First-principles data

* CoIr2 in P-3m1, (0001) surface, 6.4 Å film: PW91 (remark: doubtful: it includes the strain energy of another functional's geometry) surface energy 2.0 J/m²
* molybdomenite (lead selenite), 2D sheet, 1 layer: LDA (remark: doubtful: it includes the strain energy of another functional's geometry) formation energy -0.9 eV per atom
* tetragonal lead titanium oxide, F substituting for O (FO) (next to 2 Ti), 1 in 18: LDA (remark: doubtful) net spin moment of the cell 0.333 μB, largest spin moment on one atom 0.090 μB
* orthorhombic ordered Zr0.5Ti0.5Si (100) surface in Pmn2_1, 3.7 Å film: PBE work function 4.0 eV
* Ir4ZnAlB4 in C2/m: r2SCAN calculated band gap 0.0 eV
* orthorhombic iron diboride (FeB2) in Pnma: WC calculated band gap 0.4 eV
* rocksalt lutetium monosulfide: WC volume 19 Å³ per atom; vs measured: volume 18.82 Å³/atom (diffraction)
* WMo2 in C2/m, Nb substituting for Mo (next to 4 Mo and 4 W), 1 in 24: PBEsol substitution energy -0.3 eV
* InGaS2 in P3m1, sheet, 4 layers: HSE06 (remark: doubtful) electron affinity 4.8 eV
* rhombohedral TiSi4C5 in R3m: r²SCAN+rVV10+SOC volume 11 Å³ per atom
* Tl3SbS3 in R3m, neutral S-on-Sb antisite, 28-atom cell, from the pure elements: PBEsol formation energy 1.8 eV
* titanium monosilicide (TiSi), (010)-oriented film, about 8 Å thick: PBE work function 3.6 eV